DFT (PBE) gives PdPtTe2 (space group P-3m1, trigonal) (+1.2% uniaxial deformation along [1-100]) a volume of 22.6 Å³ per atom.

HSE06@PBE predicts that InGa3Al2N6 (space group R3, rhombohedral) (under biaxial strain of -1.5% in the (0001) plane) has a calculated band gap of 3.43 eV.

PBE0@PBE gives γ-silicon nitride (space group Fd-3m, cubic) (under biaxial strain of +1% in the (001) plane) a calculated smallest direct gap of 5.229 eV. Measurements on unstrained Si3N4 (cubic spinel, Fd-3m) find a band gap of 4.8 eV (powder, soft X-ray absorption and emission spectroscopy).

DFT (LDA) gives AgIn (space group C2/m, monoclinic) (remark: without LO-TO splitting) a highest zone-center phonon of 169 cm⁻¹.

DFT (PBEsol) predicts that rutile magnesium fluoride (under biaxial strain of -2.4% in the (001) plane) (remark: without LO-TO splitting) has a highest zone-center phonon of 532 cm⁻¹. In the lab, unstrained MgF2 (rutile, P42/mnm) shows a highest zone-centre phonon of 511.2 cm⁻¹ (single crystal, 300 K, Raman spectroscopy).

PET-OMat-S (machine-learned potential) predicts that CaCo4O8 (space group R-3m, rhombohedral) (+2% strain along [0001], no Poisson relaxation) has an energy relative to the unstrained cell of 1.531 meV/atom and a uniaxial stress, positive in tension of 2.075 GPa.

MACE-MPA-0 (machine-learned potential) gives tin(IV) sulfide (space group Pa-3, cubic) a volume of 21.9 Å³ per atom.

DFT (PBEsol) gives 4H-Au (space group P63/mmc) a volume of 17.0 Å³ per atom. As measured, Au (Fm-3m) has a volume of 16.96 Å³/atom (diffraction).

DFT (PBEsol) gives MnZnSe2 (space group C2/m, monoclinic) (under biaxial strain of -1% in the (001) plane) a largest spin moment on one atom of 3.994 μB, an energy relative to the unstrained cell of 1.635 meV/atom and a mean in-plane stress, positive in tension of -1.237 GPa.

DFT (r2SCAN) predicts that InAl3N4 (space group Cm, monoclinic) has a volume of 11.6 Å³ per atom.

PBE+D3(BJ) predicts that arsenic (space group P63/mmc, hexagonal) (remark: doubtful) has a density of states within about 0.4 eV of the Fermi level of 0.391 states/eV per atom.

GFN1-xTB (tight binding) gives Si2CGe (space group R3m) (+4.5% biaxial strain in the (0001) plane, other dimensions held) a density of states within about 0.2 eV of the Fermi level of 0.124 states/eV per atom, an energy relative to the unstrained cell of 43.17 meV/atom and a mean in-plane stress, positive in tension of 8.459 GPa.

rVV10 gives ScB2N3 (space group R32, rhombohedral) (cell parameters taken from AlB2N3) a mean distance to the nearest neighbour of 1.578 Å and a mean distance from the Sc site to its 3 nearest neighbours of 1.939 Å.

DFT (r2SCAN) gives CdMn3Te4 (space group P-3m1) (+3% uniaxial strain along [11-20]) (remark: not the ground state) a magnetic moment of 1.81 μB per atom.

DFT (LDA) gives Hf4TiN5 (space group I4/mmm, tetragonal) (under biaxial strain of +1% in the (001) plane) a volume of 11.0 Å³ per atom.

DFT (PBEsol) gives rhenium ditelluride (space group P63/mmc, hexagonal) a density of states within about 0.2 eV of the Fermi level of 0.872 states/eV per atom.

DFT (PBE) gives PdPtNi2 (space group R-3m, rhombohedral) (cell parameters taken from FePtNi2) a Drude plasma energy (along c) of 6.065 eV, a resistivity times mean free path, ρλ (mean over directions) of 5.170 10⁻¹⁶ Ω m², a resistivity times mean free path, ρλ (in the basal plane) of 4.900 10⁻¹⁶ Ω m² and a resistivity times mean free path, ρλ (along c) of 5.810 10⁻¹⁶ Ω m².

DFT (PBE) gives Co2Pt2PdNi (space group C2/m) (-1% biaxial strain in the (001) plane) a density of states within about 0.2 eV of the Fermi level of 1.084 states/eV per atom, a spin polarisation near the Fermi level of -59.21 %, a largest spin moment on one atom of 1.932 μB, an energy relative to the unstrained cell of 2.869 meV/atom and a mean in-plane stress, positive in tension of -3.433 GPa.

DFT (PBEsol) gives quartz-type germanium oxide a shear modulus (Hill average) of 24.16 GPa, a Young's modulus (Hill average) of 59.64 GPa, an elastic constant C11 of 55.52 GPa, an elastic constant C12 of 21.83 GPa and an elastic constant C13 of 23.04 GPa. When it is measured, the C11 is 64 GPa (single crystal, Brillouin scattering), the C12 is 22 GPa (single crystal, Brillouin scattering) and the C13 is 32 GPa (single crystal, Brillouin scattering). When GeO2 (amorphous, vitreous) is measured, the Young's modulus is 45 GPa (77 K). When GeO2 (tetragonal, P42/mnm) is measured, the shear modulus is 150 GPa (isotropic average).

rev-vdW-DF2 predicts that Pb2TeS (space group P4/mmm) has a bulk modulus of 43 GPa.

DFT (PBEsol) predicts that Cu3In2GaSe6 (space group P-4m2, tetragonal) (+1% biaxial strain parallel to (001), zero out-of-plane strain) has an energy relative to the unstrained cell of 1.838 meV/atom and a mean in-plane stress, positive in tension of 1.343 GPa.

DFT (PBEsol) gives W3Mo4 (space group R3m, rhombohedral) (-0.75% uniaxial deformation along [0001]) a volume of 15.5 Å³ per atom.

DFT (PBE) gives Pt4Pd2GeSi2 (space group Immm, orthorhombic) (+3% uniaxial deformation along [010]) a density of states within about 0.2 eV of the Fermi level of 0.337 states/eV per atom, an energy relative to the unstrained cell of 4.965 meV/atom and a uniaxial stress, positive in tension of 3.201 GPa.

DFT (r2SCAN) predicts that Y2Si2O7 (space group P21/m) (+2% uniaxial strain along [100]) has a hole mass (harmonic mean over directions) of 4.434 m_e.